First-principles data

PET-OMat-S (machine-learned potential) run on orthorhombic silver selenogallate (AgGaSe2) (space group Fdd2) finished: mean atomic volume = 25.8 Å³/atom; vs measured: AgGaSe2 (I-42d): volume 24.26 Å³/atom (diffraction)